DFT results

At the DFT-r2SCAN level, Ba2Pd3 (Cmce) shows a bulk modulus of 57 GPa. According to DFT-r2SCAN, the Ta-W-Mn compound Ta24W7Mn (Fmmm) has a bulk modulus of 225 GPa. When TiCo (Pm-3m) is measured, the bulk modulus is 154 GPa. At the DFT-PBEsol level, TiCo (Pm-3m) shows a bulk modulus of 180 GPa. In the lab, Sb2Se3 (Pnma) shows a bulk modulus of 30 GPa (powder, pressure-volume equation of state). At the r2SCAN+rVV10 level, antimonselite (Sb2Se3) shows a bulk modulus of 27 GPa.